MgHf5TiTaCo7Sb8 (R3m), temperature: 300 by Boltzmann equation in PET-MAD, on a structure that the potential relaxed and DFT didn't -> MLIP-BTE ⟨κ_lat⟩ at 300 K 5.23 W/mK, largest eigenvalue of the κl tensor at 300 K (MLIP + BTE) 6.90 W/mK, MLIP-BTE phonon thermal conductivity at 300 K, minimised over all directions 1.91 W/mK, lattice thermal conductivity anisotropy ratio κ_max/κ_min at 300 K (BTE, machine-learned potential) 3.61, isotropic average of κl at 300 K in the absence of isotopic disorder (MLFF-based Boltzmann transport calculation) 5.27 W/mK, MLIP-BTE average phonon linewidth normalized by frequency at 300 K 0.80 %
CsMnBi (P4/nmm) by r2SCAN+rVV10 -> rigidity modulus 12 GPa, Young's modulus of elasticity 29 GPa
ordered Zr0.25Ti0.75O2 (P-4m2), no spin by r2SCAN -> formation energy from the elements -3.40 eV/atom
Cu2BeGeSe4 (I-4) by r2SCAN, harmonic -> r2SCAN-calculated lowest optical vibrational frequency at Γ (minus sign for imaginary modes) 69 1/cm, r2SCAN maximum zone-center phonon frequency without the nonanalytic correction 468 1/cm, lowest cell-doubling phonon frequency (r2SCAN, negative if imaginary) 59 1/cm, largest-magnitude imaginary frequency in the r2SCAN phonon spectrum (shown as negative, 0 if none) 0 1/cm, maximum phonon energy ħω_max (r²SCAN) 485 1/cm, phonon DOS centroid (r2SCAN) 192 1/cm
Mg11Zn(NO3)2(OH)14F8 (P1) by r2SCAN+rVV10 -> volume per atom 9.7 A^3/atom
ordered CdSe1.5S0.5 (P2_1), (001) face by r2SCAN+rVV10 -> ionization potential 5.15 eV
BaThO3 (Pnma) by r2SCAN -> bulk modulus K 117 GPa
Ba4Cu3Si20 clathrate by r2SCAN -> formation energy from the elements -0.23 eV/atom
Sc4Se3S (Cmmm), spin-orbit: if heavy by isotropic Eliashberg theory in r2SCAN -> superconducting critical temperature Tc from the isotropic Eliashberg equations 1.6 K
In16O17 (Cm), temperature: 300 by r2SCAN -> fractional four-phonon contribution to the inverse lifetime of heat-carrying phonons at 300 K from Boltzmann transport theory at the r2SCAN level 35.0 %, phonon MFP at 50% of cumulative κL at 300 K from the Boltzmann transport equation with r2SCAN 14.4 nm
SrCu2O3 (Cmmm) by r2SCAN+U+rVV10 -> volume per atom 13.0 A^3/atom
YBiTe (P4/nmm) by r2SCAN+rVV10 -> formation energy from the elements -1.20 eV/atom
NaBa3Ca3 (I4mm) by r2SCAN -> formation energy from the elements 0.01 eV/atom
Hf3Nb3Sb2 (R32) by r2SCAN+rVV10 -> volume per atom 19.6 A^3/atom
raspite (PbWO4) by r2SCAN -> κ_lat along the a axis at 300 K from the phonon Boltzmann equation in r2SCAN 0.97 W/mK, κL along b at 300 K (r2SCAN, phonon BTE) 1.81 W/mK, c-axis lattice thermal conductivity at 300 K from the Boltzmann transport equation with r2SCAN 1.22 W/mK, phonon MFP at 50% of cumulative κL at 300 K from the Boltzmann transport equation with r2SCAN 8.3 nm, mean κ_lat at 300 K with no phonon–isotope scattering (r2SCAN phonon BTE) 1.32 W/mK, fractional four-phonon contribution to the inverse lifetime of heat-carrying phonons at 300 K from Boltzmann transport theory at the r2SCAN level 11.5 %
CoRuSi2 (P2_1) by r2SCAN -> volume per atom 12.0 A^3/atom
HgIn2Te4 (P-42m) by r2SCAN+rVV10 -> bulk modulus K 31 GPa; vs observed: HgIn2Te4 (defect stannite, I-42m): bulk modulus = 29.9 GPa (single crystal, 77 K, ultrasonic)
ordered Zr0.25Ti0.75C (R-3m) by r2SCAN -> volume per atom 10.9 A^3/atom
BaSrTiSnO6 (F-43m) by PBE0, of the electrons alone, at long wavelengths -> Δn 0.000, refractive index n 2.083
CaAu3HgBi (R3m) by r2SCAN -> volume per atom 22.1 A^3/atom
KGaSb4 (Pnma), temperature: 600, bands: hse06, carriers: holes, doping: 19 by strained cells' stresses (r2SCAN+rVV10) -> longitudinal elastic constant cl (input to AMSET) 51 GPa
TlSe (Fm-3m) by r2SCAN -> volume per atom 27.2 A^3/atom; vs observed: TlSe (I4/mcm): volume = 28.02 Å³/atom (diffraction)
CuAsS (Pnma), temperature: 300 by Boltzmann equation in PET-MAD, on a structure that the potential relaxed and DFT didn't -> relative coherence contribution to the lattice thermal conductivity at 300 K (BTE, machine-learned potential) 1.60 %, four-phonon scattering fraction for heat-carrying phonons at 300 K (BTE, MLIP) 14.5 %, Λ50 at 300 K (phonon BTE, MLIP) 112.1 nm, lattice thermal conductivity along the a axis at 300 K from the Boltzmann transport equation with a machine learning interatomic potential 5.98 W/mK, bb component of the lattice thermal conductivity tensor at 300 K (BTE with MLIP force constants) 9.22 W/mK, lattice thermal conductivity along the c axis at 300 K (BTE, MLIP) 7.30 W/mK
Ge4SbPTe4 (R3m), (11-20) surface by r2SCAN -> surface energy γ 0.40 J m⁻²